Simulation summary

Formula, Space group, System, measured, Method, Remark, Result
Nb2Ru3Co3, P-4m2, -, -, PET-OMat-S (machine-learned potential), -, arithmetic mean of the Voigt and Reuss shear moduli 101.3 GPa; polycrystalline Young's modulus (Hill) 264.7 GPa; C11 302.1 GPa; C12 188.4 GPa; C13 189.2 GPa; C33 313.3 GPa
Cu3 W4, "Fmm2, No. 42", -, -, PET-OMat-S (machine-learned potential), -, arithmetic mean of the Voigt and Reuss shear moduli 61.41 GPa; polycrystalline Young's modulus (Hill) 167.9 GPa; Poisson's ratio (Hill) 0.367; polycrystalline longitudinal sound velocity 4.402 km/s; aggregate shear-wave velocity VS 2.016 km/s; Debye temperature derived from elastic moduli 277.1 K
CuAu-ordered In0.5Ga0.5Sb, "P-4m2, No. 115", -, -, PET-MAD-S 1.6+D3(BJ) (machine-learned potential), -, arithmetic mean of the Voigt and Reuss shear moduli 23.87 GPa; polycrystalline Young's modulus (Hill) 61.07 GPa; C11 81.84 GPa; C12 19.81 GPa; C13 35.92 GPa; C33 67.75 GPa
ordered InP0.375As0.625, "Pm, No. 6", -, -, PET-OMat-S+D3(BJ) (machine-learned potential), -, arithmetic mean of the Voigt and Reuss shear moduli 26.86 GPa; polycrystalline Young's modulus (Hill) 69.60 GPa; Poisson's ratio (Hill) 0.296; calculated Vickers hardness (empirical relation) 4.055 GPa; polycrystalline longitudinal sound velocity 4.201 km/s; aggregate shear-wave velocity VS 2.263 km/s
Si1 Sn2, "P3m1, No. 156", -, -, PET-OMat-S (machine-learned potential), -, arithmetic mean of the Voigt and Reuss shear moduli 26.58 GPa; polycrystalline Young's modulus (Hill) 66.36 GPa; C11 82.04 GPa; C12 25.92 GPa; C13 22.06 GPa; C33 91.70 GPa
Ag2InGaTe4, I-4, -, -, PET-MAD-S 1.6+D3(BJ) (machine-learned potential), -, arithmetic mean of the Voigt and Reuss shear moduli 13.39 GPa; polycrystalline Young's modulus (Hill) 36.56 GPa; C11 56.04 GPa; C12 41.02 GPa; C13 39.56 GPa; C33 53.26 GPa
Mn2Fe3Pt4Ni3, Amm2, -, -, MACE-MPA-0 (machine-learned potential), -, arithmetic mean of the Voigt and Reuss shear moduli 84.66 GPa; polycrystalline Young's modulus (Hill) 218.1 GPa; Poisson's ratio (Hill) 0.288; polycrystalline longitudinal sound velocity 4.724 km/s; aggregate shear-wave velocity VS 2.577 km/s; Debye temperature derived from elastic moduli 360.3 K
InN, F-43m, -, -, GFN1-xTB (tight binding), -, arithmetic mean of the Voigt and Reuss shear moduli 30.86 GPa; polycrystalline Young's modulus (Hill) 81.72 GPa; C11 110.5 GPa; C12 60.89 GPa; C44 35.73 GPa
Cu1 Na1 S1, "P4/nmm, No. 129", fixed NaCuSe cell, -, PBEsol, -, arithmetic mean of the Voigt and Reuss shear moduli 15.99 GPa; polycrystalline Young's modulus (Hill) 37.92 GPa; C11 63.96 GPa; C12 7.83 GPa; C13 10.94 GPa; C33 19.44 GPa
CoRuGeSi, Pmn21, -, -, SevenNet-0 (machine-learned potential), -, arithmetic mean of the Voigt and Reuss shear moduli 49.58 GPa; polycrystalline Young's modulus (Hill) 134.3 GPa; Poisson's ratio (Hill) 0.355; polycrystalline longitudinal sound velocity 5.237 km/s; aggregate shear-wave velocity VS 2.485 km/s; Debye temperature derived from elastic moduli 349.7 K
Ba1 Mg2 Sb2, "P-3m1, No. 164", -, -, MACE-MPA-0 (machine-learned potential), -, arithmetic mean of the Voigt and Reuss shear moduli 23.06 GPa; polycrystalline Young's modulus (Hill) 57.72 GPa; C11 71.70 GPa; C12 25.62 GPa; C13 24.76 GPa; C33 57.24 GPa
Al1 Ir2 Ti1, "P4/mmm, No. 123", -, -, MACE-MPA-0 (machine-learned potential), -, arithmetic mean of the Voigt and Reuss shear moduli 94.80 GPa; polycrystalline Young's modulus (Hill) 253.7 GPa; C11 381.0 GPa; C12 198.6 GPa; C13 218.0 GPa; C33 322.3 GPa
y-yttrium disilicate, -, -, "Y2Si2O7 (C2/m): shear modulus 65 GPa, Poisson's ratio 0.32; Y2Si2O7 (beta (type C), C2/m): Young's modulus 188 GPa (ceramic, 300 K, nanoindentation)", r²SCAN+rVV10, -, arithmetic mean of the Voigt and Reuss shear moduli 63.44 GPa; polycrystalline Young's modulus (Hill) 161.4 GPa; Poisson's ratio (Hill) 0.272; polycrystalline longitudinal sound velocity 7.022 km/s; aggregate shear-wave velocity VS 3.931 km/s
Ba2 O6 Sn1 Ta1, "P4/mmm, No. 123", -, -, MACE-MPA-0 (machine-learned potential), -, arithmetic mean of the Voigt and Reuss shear moduli 71.52 GPa; polycrystalline Young's modulus (Hill) 173.1 GPa; C11 222.8 GPa; C12 56.97 GPa; C13 46.63 GPa; C33 161.2 GPa
rocksalt tin monosulfide, -, -, "SnS (Pnma): shear modulus 23.1 GPa (at room temperature, from the speeds of sound, on a sintered polycrystal), Young's modulus 39.6 GPa (ultrasonic pulse echo), Poisson's ratio 0.251 (polycrystal, 97% dense, ultrasonic longitudinal and transverse speeds)", r2SCAN, -, arithmetic mean of the Voigt and Reuss shear moduli 33.42 GPa; polycrystalline Young's modulus (Hill) 84.96 GPa; C11 147.7 GPa; C12 18.96 GPa; C44 20.85 GPa; Poisson's ratio (Hill) 0.271
MgGeO3 (magnesium metagermanate), "Cm, No. 8", -, "MgGeO3 (ilmenite structure, R-3): longitudinal speed of sound 7.97 km/s (polycrystal), transverse speed of sound 4.21 km/s (polycrystal)", MACE-MPA-0 (machine-learned potential), -, arithmetic mean of the Voigt and Reuss shear moduli 51.45 GPa; polycrystalline Young's modulus (Hill) 133.2 GPa; Poisson's ratio (Hill) 0.294; polycrystalline longitudinal sound velocity 6.426 km/s; aggregate shear-wave velocity VS 3.469 km/s; Debye temperature derived from elastic moduli 514.4 K
Be1 Ca1 O4, "P21/c, No. 14", -, -, MACE-MPA-0+D3(BJ) (machine-learned potential), -, arithmetic mean of the Voigt and Reuss shear moduli 48.71 GPa; polycrystalline Young's modulus (Hill) 128.4 GPa; highest Γ-point phonon frequency of the simulation cell 758.9 cm^-1; Poisson's ratio (Hill) 0.318; polycrystalline longitudinal sound velocity 7.505 km/s; aggregate shear-wave velocity VS 3.874 km/s
ordered VS1.75Se0.25, "R3m, No. 160", -, -, PET-OMat-S (machine-learned potential), -, arithmetic mean of the Voigt and Reuss shear moduli 24.61 GPa; polycrystalline Young's modulus (Hill) 62.58 GPa; C11 73.35 GPa; C12 35.73 GPa; C13 25.61 GPa; C33 90.32 GPa
Hf3 Mg2 O8, "P63mc, No. 186", -, -, SevenNet-l3i5 (machine-learned potential), -, arithmetic mean of the Voigt and Reuss shear moduli 58.05 GPa; polycrystalline Young's modulus (Hill) 150.9 GPa; C11 294.6 GPa; C12 112.6 GPa; C13 71.58 GPa; C33 134.2 GPa
ordered Hf0.5Ti0.5N, "P-3m1, No. 164", -, -, SevenNet-0 (machine-learned potential), -, arithmetic mean of the Voigt and Reuss shear moduli 118.4 GPa; polycrystalline Young's modulus (Hill) 311.3 GPa; C11 417.2 GPa; C12 205.0 GPa; C13 186.6 GPa; C33 532.7 GPa
YBr, P-3m1, -, -, vdW-DF-cx, doubtful: the cell is unstable against strain in DFT, arithmetic mean of the Voigt and Reuss shear moduli 12.81 GPa; polycrystalline Young's modulus (Hill) 33.33 GPa; C11 63.42 GPa; C12 30.46 GPa; C13 9.69 GPa; C33 39.89 GPa
ordered Sn0.2Si0.3Ge0.5, "R3m, No. 160", -, -, SevenNet-l3i5 (machine-learned potential), -, arithmetic mean of the Voigt and Reuss shear moduli 27.26 GPa; polycrystalline Young's modulus (Hill) 71.76 GPa
TiSiC2, P3m1, -, -, r2SCAN, -, arithmetic mean of the Voigt and Reuss shear moduli 86.59 GPa; polycrystalline Young's modulus (Hill) 225.9 GPa; C11 353.6 GPa; C12 111.3 GPa; C13 105.2 GPa
Co (cobalt), "Fm-3m, No. 225", -, "Young's modulus 199.7 GPa (β (fcc), 298 K), C11 225 GPa (298 K), C12 160 GPa (298 K), C44 92 GPa (298 K), Poisson's ratio 0.337 (β (fcc), 298 K); Co (hcp (A3), P63/mmc): shear modulus 79.92 GPa", SevenNet-l3i5 (machine-learned potential), -, arithmetic mean of the Voigt and Reuss shear moduli 63.02 GPa; polycrystalline Young's modulus (Hill) 156.1 GPa; C11 131.9 GPa; C12 83.32 GPa; C44 116.8 GPa; Poisson's ratio (Hill) 0.238
wurtzite gallium arsenide, -, -, "GaAs (F-43m): shear modulus 46.6 GPa; GaAs (zincblende, F-43m): Young's modulus 120.4 GPa (isotropic polycrystal average)", PBEsol, -, arithmetic mean of the Voigt and Reuss shear moduli 40.16 GPa; polycrystalline Young's modulus (Hill) 100.1 GPa; C11 124.2 GPa; C12 42.47 GPa; C13 29.28 GPa
CsKHfF6, P3m1, -, -, PET-MAD-S 1.6 (machine-learned potential), -, arithmetic mean of the Voigt and Reuss shear moduli 9.32 GPa; polycrystalline Young's modulus (Hill) 24.96 GPa; C11 43.08 GPa; C12 24.02 GPa; C13 17.00 GPa; C33 34.35 GPa
ordered GaP0.5As0.5, "P-4m2, No. 115", fixed In2PAs cell, -, PBE, "doubtful: the k-mesh, or the interpolation on it, may be too coarse", arithmetic mean of the Voigt and Reuss shear moduli 28.17 GPa; polycrystalline Young's modulus (Hill) 55.17 GPa; C11 57.13 GPa; C12 -4.68 GPa; C13 0.39 GPa; C33 52.38 GPa
Al1 As1 B1 Bi1, "R3m, No. 160", -, -, PET-OMat-S (machine-learned potential), -, arithmetic mean of the Voigt and Reuss shear moduli 42.72 GPa; polycrystalline Young's modulus (Hill) 105.5 GPa; C11 129.4 GPa; C12 38.74 GPa; C13 27.30 GPa; C33 152.3 GPa
Na1 Sn1 Zn1, "P63/mmc, No. 194", -, -, SevenNet-0 (machine-learned potential), doubtful: it relaxed to a cell whose proportions differ from the given one's by over 8%, arithmetic mean of the Voigt and Reuss shear moduli 12.77 GPa; polycrystalline Young's modulus (Hill) 33.37 GPa; C11 69.42 GPa; C12 31.38 GPa; C13 25.30 GPa; C33 21.86 GPa
Al8 Ba1 Eu1, "Cmmm, No. 65", -, -, MACE-MPA-0 (machine-learned potential), -, arithmetic mean of the Voigt and Reuss shear moduli 28.41 GPa; polycrystalline Young's modulus (Hill) 72.90 GPa
Ge1 O4 Ti1, "Cmmm, No. 65", fixed SnGeO4 cell, -, PBE, -, arithmetic mean of the Voigt and Reuss shear moduli 90.12 GPa; polycrystalline Young's modulus (Hill) 218.0 GPa
Ag1 Ni1 Sb2, "P-3m1, No. 164", -, -, PET-OMat-S (machine-learned potential), -, arithmetic mean of the Voigt and Reuss shear moduli 28.48 GPa; polycrystalline Young's modulus (Hill) 76.49 GPa; C11 115.5 GPa; C12 63.28 GPa; C13 59.71 GPa; C33 135.5 GPa